First-principles data

- isoferroplatinum (FePt₃): AM05 net magnetic moment μ 1.1 Bohr magnetons per atom [observed: Fe0.25Pt0.75 (alloy, Fm-3m): saturation moment per atom = 0.94 μB (4.2 K, magnetization)]
- CrMo₂VO₆ (R3, No. 146): HSE06 calculated band gap Eg 0.0 eV